Formula  Symmetry  System  Method  Remark  Result  measured
ScIrCoAl  F-43m, #216  -  PBEsol  -  lowest optical phonon at the zone centre (negative if imaginary) 194.4 cm⁻¹  -
LaSc5O9  Cm  -1.6% uniaxial strain along [010]  r2SCAN  without LO-TO splitting  top optical phonon 682 cm⁻¹  -
LaScIn2O6  R-3  +1.6% uniaxial strain along [11-20]  r2SCAN+rVV10  -  volume 15.1 Å³ per atom  -
CaNb2O6  C2/m  +1% biaxial strain in the (001) plane, other dimensions held  HSE06  -  calculated band gap 5.33 eV  -
Y3Rh2Ag  P4/mmm  -1.5% biaxial strain in the (001) plane  WC  doubtful  density of states within about 0.2 eV of the Fermi level 0.736 states/eV per atom; energy relative to the unstrained cell 4.631 meV/atom  -
half-Heusler HfRhBi  -  -  PET-OMAD-S (machine-learned potential)  -  shear modulus (Hill average) 53.73 GPa; Young's modulus (Hill average) 142.2 GPa; elastic constant C11 206.9 GPa; elastic constant C12 97.47 GPa; elastic constant C44 53.07 GPa; Poisson's ratio (Hill average) 0.323  -
AgMn2InTe4  I-42m, #121  biaxially strained by +1.5% in the (001) plane  PBEsol  without LO-TO splitting  top optical phonon 200 cm⁻¹  -
Cu7Si  Fm-3m, #225  -  vdW-DF  -  calculated band gap 0.00 eV  -
SrCa2LaNi  P4/mmm  -  SevenNet-l3i5 (machine-learned potential)  without LO-TO splitting  top optical phonon 176 cm⁻¹  -
Lu2ZrInO  P4/mmm, #123  -  PBEsol  without LO-TO splitting  top optical phonon 440 cm⁻¹  -
MgCdPt2In2  P-4m2, #115  biaxially strained by +1% in the (001) plane  HSE06  -  volume 21.7 Å³ per atom  -
CdAl2S4  P-42m  -  LDA  -  volume 21.2 Å³ per atom  CdAl2S4 (I-4): volume = 22.82 Å³/atom (diffraction)
VPt3Zn2  P4/mmm  -  r2SCAN-L  -  energy of formation -0.55 eV per atom  -
Cu2CdSiSe2Te2  C2, #5  -  HLE17  -  mean electron mass 0.14 electron masses  -
TaNb4  I4/m  -  PET-MAD-S 1.6 (machine-learned potential)  -  shear modulus (Hill average) 17.71 GPa; Young's modulus (Hill average) 50.43 GPa; elastic constant C11 135.4 GPa; elastic constant C12 100.8 GPa; elastic constant C13 96.07 GPa; elastic constant C33 140.9 GPa  -
TiCo7  Fm-3m, #225  -  r2SCAN  doubtful  density 8.444 g/cm³; mean distance to the nearest neighbour 2.520 Å; lattice constant a 7.128 Å; mean distance from the Co site to its 12 nearest neighbours 2.520 Å  -
Zn4S3Se  Pmm2, #25  -  SOGGA  -  volume 19.8 Å³ per atom  -
HfAl5  Cmmm, #65  -  r2SCAN  -  lowest optical phonon at the zone centre (negative if imaginary) 154.9 cm⁻¹  -
RuNiPt2  Fm-3m, #225  -  PET-OMat-S (machine-learned potential)  doubtful: the cell is unstable against strain in DFT  elastic constant C11 124.5 GPa; elastic constant C12 281.3 GPa; elastic constant C44 106.7 GPa  -
Ge3C  P63mc, #186  -  GFN1-xTB (tight binding)  -  bulk modulus 95 GPa  -
MgTiO3  Cmcm, #63  -  HSE06  -  calculated band gap 3.51 eV  MgTiO3 (R-3): band gap = 3.7 eV (298 K)
AlB2-type VB2  P6/mmm, #191  -  HSE06  -  volume 7.6 Å³ per atom  volume = 7.82 Å³/atom (diffraction)
wurtzite MgO  P63mc  -  PBEsol  -  highest zone-centre vibration of the computed cell 554.7 cm⁻¹  -
SrIn2H2  P-3m1, #164  -  PBEsol  -  bulk modulus 40 GPa  -